Simulation summary

| Crystal | Symmetry | Case | Method | Remark | Result | experiment |
|---|---|---|---|---|---|---|
| Hf₃SnO₈ | C2/m | - | DFT-PBEsol | - | average volume per atom 12.4 A^3/atom | - |
| SnGe₅C₂ | R3m | under biaxial strain of -0.75% in the (0001) plane | DFT-r2SCAN | - | lattice strain perpendicular to the (0001) planes 0.199 % | - |
| CdPb₂S₃ | Immm | under biaxial strain of +0.8% in the (001) plane | DFT-PBEsol | - | computed bandgap 0.41 eV | - |
| Ge₄PbC₃ | P3m1 | constrained to the Ge₄SnC₃ lattice | DFT (LDA) | doubtful | electronic density of states near the Fermi level (within about 0.2 eV) 0.224 states/eV per atom | - |
| Zr2Cr3Ir | R-3m | - | DFT-HSE06 | - | lowest optical phonon frequency at Γ (imaginary shown as negative) 128.9 cm-1 | - |
| Sn₄TiS₄Se₆ | P3m1 | under biaxial strain of +1.5% in the (0001) plane | HSE06+D3(BJ) | - | average volume per atom 23.2 A^3/atom | - |
| MgLaAlPb₂ | P3m1 | - | WC | - | stiffness matrix element C33 77.22 GPa; stiffness matrix element C44 21.78 GPa; VRH Poisson's ratio 0.300; longitudinal sound velocity v_l (polycrystalline) 3.434 km/s; speed of sound (shear waves, polycrystal) 1.834 km/s; Θ_D (elastic) 198.8 K | - |
| Cd₂Pb₂SSe₂Te | Amm2 | - | DFT-PBEsol | doubtful | one-third of the trace of the high-frequency dielectric tensor 8.559; zero-frequency electronic refractive index (directional average) 2.926 | - |
| L12 NbRu₃ | - | ε_[001] = +2%, uniaxial | DFT (LDA) | - | average volume per atom 14.1 A^3/atom | - |
| GaAl₄PSb₄ | R3m | under biaxial strain of +3% in the (0001) plane, other dimensions fixed | MACE-MPA-0 (machine-learned potential) | - | lowest optical phonon frequency at Γ (imaginary shown as negative) 37.30 cm-1 | - |
| wurtzite BeO | P6₃mc | under biaxial strain of -2% in the (101̄0) plane | r2SCAN+D3(BJ) | - | average volume per atom 6.6 A^3/atom | unstrained BeO (P63mc): volume 6.90 Å³/atom (diffraction) |
| InGaPSb | P3m1 | +6.75% shear strain between [0001] and [1-100] | DFT-r2SCAN | - | lowest optical phonon frequency at Γ (imaginary shown as negative) 46.60 cm-1 | - |
| PtNiCoAl₃ | P4mm | - | DFT (LDA) | - | enthalpy of formation -0.78 eV per atom | - |
| BaZn₃Al | I4mm | - | DFT (LDA) | doubtful: it includes the strain energy of another functional's geometry | enthalpy of formation -0.15 eV per atom | - |
| MgCdSeS | Pmm2 | under biaxial strain of -2.25% in the (001) plane | DFT-HSE06 | - | average volume per atom 19.8 A^3/atom | - |
| Mn2SiSe4 | Cmmm | - | MACE-MPA-0 (machine-learned potential) | - | average volume per atom 21.5 A^3/atom | - |
| Sn3SeS5 | R3 | -2.25% uniaxial strain along [11-20] | HSE06+D3(BJ) | without LO-TO splitting | maximum zone-center phonon frequency (no LO-TO splitting) 353 cm-1 | - |
| Ba₄SbTe₂Cl | I4/mmm | - | SevenNet-l3i5 (machine-learned potential) | without LO-TO splitting | maximum zone-center phonon frequency (no LO-TO splitting) 107 cm-1 | - |
| GaSeCl | P2₁/m | - | DD-PBE0 | - | computed lowest direct band-gap energy E_dir 4.144 eV | - |
| La₂CuAl₃ | P3m1 | - | DFT-PBEsol | - | lowest optical phonon frequency at Γ (imaginary shown as negative) 45.78 cm-1 | - |
| LaFe2C2 | I4/mmm | - | DFT-r2SCAN | - | enthalpy of formation -0.12 eV per atom | - |
| Ta₃Nb₃As₃Sb₂P | C2 | under biaxial strain of -2.25% in the (001) plane, other dimensions fixed | r2SCANh | - | elastic strain energy 26.35 meV per atom; direction-averaged in-plane stress σ_ip (positive for tension) -10.88 GPa | - |
| ZrAlB₄ | Pmma | SL with (m, n) = (2, 2) | DFT-PBEsol | - | bulk modulus 224 GPa | - |
| CsNaS | P63/mmc | - | HSE06+BSE | - | refractive index at 589 nm including excitonic effects 2.294 | - |
| InLaCuGa₂ | I4̄m2 | - | MACE-MPA-0 (machine-learned potential) | - | enthalpy of formation -0.45 eV per atom | - |
| AuCu₆Zn | P4/mmm | - | DFT-HSE06 | - | computed bandgap 0.00 eV | - |
| NbCu₃ | P4/mmm | - | rSCAN | - | average volume per atom 13.1 A^3/atom | - |
| Sc₂AlN₃ | I4/mmm | under biaxial strain of -1% in the (001) plane | DFT-r2SCAN | - | elastic strain energy 3.074 meV per atom; direction-averaged in-plane stress σ_ip (positive for tension) -4.489 GPa | - |
| Hf₂CN₄ | P3̄m1 | +2% [0001] uniaxial strain, lateral dimensions fixed | DFT-HSE06 | - | ⟨d_NN⟩ 1.713 angstrom; shortest C nearest-neighbour distance 1.227 angstrom; longest C bond length in the first coordination shell 1.227 angstrom | - |
| TaAu | P4/mmm | SL with (m, n) = (3, 3) | EAM (force field) | doubtful: it relaxed to a cell whose proportions differ from the given one's by over 8% | average volume per atom 18.1 A^3/atom | - |
| HfWTiN₃ | P3̄m1 | - | DFT-PBEsol | - | average volume per atom 10.2 A^3/atom | - |
| Mo₄CoP | I422 | constrained to the Ta₄CoP lattice | DFT-r2SCAN | - | electronic density of states near the Fermi level (within about 0.2 eV) 1.071 states/eV per atom; direction-averaged ω_p 2.191 eV; Drude plasma frequency for light polarized in the basal plane 2.122 eV; c-axis Drude plasma frequency 2.324 eV; ρ_0λ averaged over transport directions 18.88 10⁻¹⁶ Ω m²; basal-plane ρλ 19.71 10⁻¹⁶ Ω m² | - |